1. Ne in Fm-3m, external pressure of 4 GPa: mTASK calculated smallest direct gap 19.93 eV [experiment: Ne (solid, Fm-3m) at ambient pressure: band gap 21.42 eV (exciton absorption spectrum)]
2. Sr2Pd2Ag in Immm: PET-OMAD-S (machine-learned potential) energy of formation -0.5 eV per atom
3. Al4B3P7 in Imm2: PBEsol calculated smallest direct gap 0.731 eV
4. Mn2 V2 W1 in R-3m: LDA density of states within about 0.2 eV of the Fermi level 1.031 states/eV per atom
5. P1 W1 in P63/mmc: MACE-MPA-0 (machine-learned potential) volume 15 Å³ per atom [experiment: P1 W1 (Pnma): volume 14.39 Å³/atom (diffraction)]
6. Ir2 O7 Sb2 in Fd-3m: r²SCAN reflectance at 589 nm 23.78 %, refractive index at 589 nm 1.705, extinction coefficient at 589 nm 1.277, refractive index at 193 nm 2.048, extinction coefficient at 193 nm 1.998
7. Al1 Cu1 V1 in P4/nmm, (100) in-plane biaxial strain of -1.5%, no out-of-plane cell relaxation: PET-OMAD-S (machine-learned potential) energy relative to the unstrained cell 5.615 meV/atom, mean in-plane stress, positive in tension -4.731 GPa
8. Ag1 La1 O1 Se1 in P4/nmm: SevenNet-l3i5 (machine-learned potential) (remark: without LO-TO splitting) top optical phonon 425 cm⁻¹
9. GaAl4P2As3 in R3m: r²SCAN energy of formation -0.6 eV per atom
10. Ag4 La1 O4 Y3 in I4mm, under biaxial strain of -1% in the (100) plane: PBEsol density of states within about 0.4 eV of the Fermi level 0.216 states/eV per atom, energy relative to the unstrained cell 2.095 meV/atom, mean in-plane stress, positive in tension -1.723 GPa
11. K2SI3Br3 in Fmm2: WC calculated smallest direct gap 0.932 eV
12. MgHg2S3 in Cm, Cm order: r2SCAN+D4 energy of formation -0.7 eV per atom
13. MnP-type MoAs, uniaxial strain ∥ [010]: -0.75%: vdW-DF3-opt1 density of states within about 0.2 eV of the Fermi level 0.607 states/eV per atom
14. Ag2 O1 in R-3m, under biaxial strain of +2.4% in the (0001) plane: r2SCAN+rVV10 density of states within about 0.2 eV of the Fermi level 0.618 states/eV per atom
15. Ga2TeSe in P-3m1, at 4 GPa: GW (G0W0@r2SCAN) calculated band gap 1.0 eV [experiment: GaTe0.5Se0.5 (alloy, monoclinic, C2/m): band gap 1.8 eV (nanostructure, photoluminescence)]
16. TaPd7 in I4/mmm, +3% biaxial strain in the (110) plane: EAM (force field) energy relative to the unstrained cell 18.17 meV/atom, mean in-plane stress, positive in tension 6.173 GPa
17. beta-MoB in Cmcm, +1% biaxial strain in the (100) plane: PET-MAD-S 1.6 (machine-learned potential) volume 10 Å³ per atom [experiment: unstrained MoB (I41/amd): volume 10.23 Å³/atom (diffraction)]
18. Ga1 Ge1 Mo3 Nb3 in R3: r²SCAN volume 16 Å³ per atom
19. Ag1 Ba2 O4 Y1 in P4/mmm, external pressure of 10 GPa: HSE06 lattice constant a 4.175 Å, lattice constant c 8.340 Å, density 6.115 g/cm³, mean distance to the nearest neighbour 2.212 Å, shortest distance from O to its first shell of neighbours 1.947 Å, longest distance from O to its first shell of neighbours 2.088 Å
20. Hg3 Mg1 S2 Se2 in R3m, under biaxial strain of +1% in the (0001) plane: LDA calculated band gap 0.0 eV
21. Ba1 Hf1 O8 V2 in P-3m1: vdW-DF-C09 (remark: without LO-TO splitting) top optical phonon 985 cm⁻¹
22. Al1 Co4 Ti5 in P4/mmm, under biaxial strain of -1% in the (110) plane: r²SCAN (remark: doubtful) net moment 0.4 μB per atom
23. V6MoFe in P4/mmm: WC density of states within about 0.2 eV of the Fermi level 0.998 states/eV per atom
24. Cu1 Mn1 Re1 Ta4 W1 in Pmm2: PET-OMat-S (machine-learned potential) (remark: without LO-TO splitting) top optical phonon 263 cm⁻¹
25. Al1 In1 O3 in R3c: PBEsol hole mass (harmonic mean over directions) 2.712 m_e, shear modulus (Hill average) 101.3 GPa, Young's modulus (Hill average) 256.2 GPa, elastic constant C11 375.1 GPa, elastic constant C12 155.4 GPa
26. Hg1 S2 Te1 Zn2 in I-4m2, external pressure of 3 GPa: GLLB-SC calculated smallest direct gap 1.169 eV
27. Co3 Nb2 Pt1 in R-3m, uniaxial strain ∥ [1-100]: +2%: rSCAN density of states within about 0.2 eV of the Fermi level 1.443 states/eV per atom
28. Co1 Ni7 Pd3 Pt1 in Pmm2: PBEsol+DMFT largest lasting moment of a d shell in the paramagnet 1.738 μB, largest instantaneous moment of a d shell 1.943 μB
29. CoNi2Ge in P4/mmm: SevenNet-l3i5 (machine-learned potential) (remark: without LO-TO splitting) top optical phonon 280 cm⁻¹
30. Ag1 Bi3 Cu3 in I4mm: r²SCAN energy of formation 0.3 eV per atom
31. Cr1 Pd2 Te4 in C2/m, ↑↑ spin arrangement: OFR2 largest spin moment on one atom 2.842 μB
32. Au2 F12 Mg1 in P-4m2: r2SCAN+D3(BJ) lattice constant a 5.928 Å, lattice constant c 6.413 Å, density 4.762 g/cm³, mean distance to the nearest neighbour 1.946 Å, shortest distance from F to its first shell of neighbours 1.904 Å, longest distance from F to its first shell of neighbours 1.933 Å